Simulation summary

With rev-vdW-DF2, we obtain for LiMgPtBi in F-43m a near-Fermi-level density of states (DOS, window half-width ≈ 0.2 eV) of 0.231 states/eV per atom and an average Fermi velocity of 6.346 10⁵ m/s. Calculations on AuPd3 in Pmm2, orthorhombic with r²SCAN yield a near-Fermi-level density of states (DOS, window half-width ≈ 0.2 eV) of 1.585 states/eV per atom, a free-carrier plasma energy averaged over all directions of 4.839 eV, a directionally averaged resistivity–mean free path product of 7.512 10⁻¹⁶ Ω m² and a ΔE (vs. Pm-3m phase) of 47.76 meV atom⁻¹. Calculations on InAg5 in P-62m, hexagonal with AM05 yield a lowest optical phonon frequency at Γ (imaginary shown as negative) of 75.05 cm-1. Calculations on ordered Mg0.5Hg0.5SnAs2 in I-4, tetragonal with HSE yield an electron effective mass m* of 0.03 m_e. With HSE, we obtain for Cd2HgTe3 in Pmn21, orthorhombic a theoretical density of 6.329 g/cc, a mean distance to the closest neighbouring atom of 2.841 Å, a unit-cell parameter a of 4.644 Å, a lattice parameter b of 13.93 Å, a lattice parameter c of 6.558 Å and an average Hg-site bond length (4 nearest neighbors) of 2.842 Å. With GGA-PBEsol, we obtain for GaAs (under +1.5% shear between [110] and [001]) a lowest optical phonon frequency at Γ (imaginary shown as negative) of 261.7 cm-1. With r²SCAN, we obtain for IrSbP in P21/c, monoclinic (remark: doubtful) a direction-averaged hole mass m_h (harmonic mean) of 0.319 m_e. With r²SCAN0, we obtain for RbAuS in Cmcm (on the lattice of CsAuS) a computed energy band gap of 3.76 eV. Calculations on CrC in Fm-3m, cubic ((110)-plane biaxial strain: -0.8%) with r²SCAN+SOC yield a computed energy band gap of 0.00 eV. With SevenNet-l3i5 (machine-learned potential), we obtain for PbVO2 in R-3m, rhombohedral (+2% uniaxial deformation along [11-20], cell otherwise fixed) a strain energy E_s of 2.422 meV atom⁻¹ and a uniaxial stress (tension positive) of 2.510 GPa. With PET-OMAD-S+D3(BJ) (machine-learned potential), we obtain for trigonal Se ((0001)-plane biaxial strain: -1%) (remark: doubtful: it relaxed to a cell whose proportions differ from the given one's by over 8%) an atomic volume of 22.1 Å^3/atom. Experimentally, unstrained Se (P3221) has a volume of 27.10 Å³/atom (diffraction). With r²SCAN, we obtain for GeSiO4 in I41md (+2% uniaxial strain along [110], other dimensions held) a mean distance to the closest neighbouring atom of 1.786 Å, a distance from oxygen to the closest atom in its first coordination shell of 1.763 Å and a longest O–X distance (X = first-shell neighbor) of 1.899 Å. With RS-DDH, we obtain for NbZnLaCaO6 in P1, triclinic a computed energy band gap of 5.27 eV. Calculations on SnBa4P in P4/mmm, tetragonal with PET-MAD-S 1.6 (machine-learned potential) yield an atomic volume of 42.8 Å^3/atom. With r²SCAN, we obtain for ordered KBaAs0.5P0.5 in P-4m2, tetragonal an atomic volume of 38.4 Å^3/atom. Calculations on SnInNb6 in Pm-3, cubic (ε_[001] = -2%, uniaxial) with GGA-PBEsol yield a near-Fermi-level density of states (DOS, window half-width ≈ 0.2 eV) of 1.424 states/eV per atom and a uniaxial stress (tension positive) of -3.964 GPa. Calculations on ordered Ba0.5Sr0.5Te in R3m, rhombohedral with GGA-PBEsol yield a lowest optical phonon frequency at Γ (imaginary shown as negative) of 75.25 cm-1. Calculations on B20 CrSi with MACE-MPA-0 (machine-learned potential) yield an atomic volume of 12.5 Å^3/atom. In the lab, CrSi (P213) shows a volume of 12.33 Å³/atom (diffraction). With BEEF-vdW, we obtain for NiBa2Ge in R3m, rhombohedral a formation energy of -0.39 eV atom⁻¹. With PET-OMAD-S (machine-learned potential), we obtain for WZrGeSi3 in P4mm, tetragonal an atomic volume of 15.1 Å^3/atom. With r²SCAN, we obtain for AuBaO2 in C2/m, monoclinic (remark: without LO-TO splitting) a highest phonon wavenumber at q = 0 (without LO–TO splitting) of 593 cm-1. With HSE, we obtain for ScLa3S in Pm-3m, cubic an atomic volume of 34.5 Å^3/atom. With PET-OMat-S (machine-learned potential), we obtain for SrMgSi in F-43m an atomic volume of 28.8 Å^3/atom. Calculations on ordered Hg0.8Mg0.2Se0.4Te0.6 in Imm2, orthorhombic with PET-OMat-S (machine-learned potential) yield an arithmetic mean of the Voigt and Reuss shear moduli of 13.85 GPa, a VRH Young's modulus of 36.84 GPa, a ν (Hill average) of 0.330, a polycrystalline longitudinal sound velocity of 2.846 km s⁻¹, a transverse elastic wave velocity in the polycrystal of 1.434 km s⁻¹ and a Debye temperature (elastic) of 148.2 K. Calculations on RuPb2 in I4/mcm (at 1.5 GPa) with PET-MAD-S 1.6 (machine-learned potential) (remark: without LO-TO splitting) yield a highest phonon wavenumber at q = 0 (without LO–TO splitting) of 171 cm-1. Calculations on Cu2AgAsSe4 in I-42m, tetragonal with HISS yield an atomic volume of 22.8 Å^3/atom. Calculations on ordered Mg0.25Hg0.25Zn0.5Te in I-4, tetragonal with GGA-PBEsol (remark: doubtful) yield a total (electronic + ionic) dielectric constant of 12.7. Calculations on AuRbSeS2 in C2/c, monoclinic with MACE-MPA-0 (machine-learned potential) (remark: doubtful: it relaxed to a cell whose proportions differ from the given one's by over 8%) yield an arithmetic mean of the Voigt and Reuss shear moduli of 4.99 GPa, a VRH Young's modulus of 13.17 GPa, a ν (Hill average) of 0.320, a polycrystalline longitudinal sound velocity of 2.035 km s⁻¹, a transverse elastic wave velocity in the polycrystal of 1.048 km s⁻¹ and a Debye temperature (elastic) of 111.1 K. With PET-MAD-S 1.6 (machine-learned potential), we obtain for Ag4PtPd3 in C222, orthorhombic an atomic volume of 16.1 Å^3/atom. Calculations on Mg2BaO3 in Immm, orthorhombic (+1.6% biaxial (100) strain at constant perpendicular cell length) with r²SCAN yield a strain energy E_s of 4.874 meV atom⁻¹ and an avg. in-plane stress (+ = tension) of 3.955 GPa. Calculations on MgCd3O4 in P-43m with r²SCAN yield an atomic volume of 15.0 Å^3/atom. With HSE, we obtain for ScLuN2 in Cmmm, orthorhombic a computed direct gap E_g,dir of 0.908 eV.